Calculated properties

wurtzite gallium phosphide | revPBE+D3(BJ) | C33 190.7 GPa | C44 39.58 GPa
LiBiO3 (lithium bismuthate) (space group R-3c) | DFT (PBE) | C33 157.4 GPa | C44 75.84 GPa
Bi3AlIn2 (space group P3m1) | DFT-LDA | C33 75.93 GPa | C44 17.49 GPa | VRH Poisson's ratio 0.300 | polycrystalline P-wave velocity 3.096 km s⁻¹ | polycrystalline shear wave velocity 1.656 km s⁻¹ | θD from the mean sound velocity 168.9 K
RuBiO3 (space group R3c) | DFT (PBEsol) | C33 232.0 GPa | C44 85.40 GPa | VRH Poisson's ratio 0.351 | polycrystalline P-wave velocity 5.235 km s⁻¹ | polycrystalline shear wave velocity 2.510 km s⁻¹ | θD from the mean sound velocity 366.2 K
SbAlSe2Te (space group R3m) | PBE+D3(BJ) | C33 44.51 GPa | C44 13.95 GPa | VRH Poisson's ratio 0.295
tetragonal rutile tin dioxide, P = 5 GPa | DFT (PBE) | C33 406.5 GPa | C44 89.22 GPa [measured: SnO2 (P42/mnm) at ambient pressure: C44 103 GPa (single crystal, ultrasonic pulse superposition); SnO2 (cassiterite (rutile structure), P42/mnm) at ambient pressure: C33 449.6 GPa (298 K)]
MgGa2As2 (space group R-3m) | DFT (PBE) | C33 107.4 GPa | C44 25.50 GPa
CdZnS2 (space group P3m1) | DFT (PBEsol) | C33 128.6 GPa | C44 19.72 GPa | VRH Poisson's ratio 0.346 | polycrystalline P-wave velocity 4.633 km s⁻¹ | polycrystalline shear wave velocity 2.248 km s⁻¹ | θD from the mean sound velocity 268.8 K
SrWO4 (space group I41/amd) | r2SCAN meta-GGA | C33 149.1 GPa | C44 22.58 GPa | VRH Poisson's ratio 0.348 | polycrystalline P-wave velocity 4.250 km s⁻¹ | polycrystalline shear wave velocity 2.054 km s⁻¹ | θD from the mean sound velocity 267.8 K
SrK2C2O6 (space group R-3m) | DFT (PBEsol) | C33 54.08 GPa | C44 13.67 GPa | VRH Poisson's ratio 0.312 | polycrystalline P-wave velocity 5.009 km s⁻¹ | polycrystalline shear wave velocity 2.620 km s⁻¹ | θD from the mean sound velocity 355.6 K
AlBiLaScO6 (space group R3) | DFT (PBE) | C33 165.7 GPa | C44 43.90 GPa | VRH Poisson's ratio 0.352 | polycrystalline P-wave velocity 5.676 km s⁻¹ | polycrystalline shear wave velocity 2.713 km s⁻¹ | θD from the mean sound velocity 380.8 K
TaC (tantalum carbide) (space group P63mc) | DFT (PBE) | C33 269.0 GPa | C44 75.08 GPa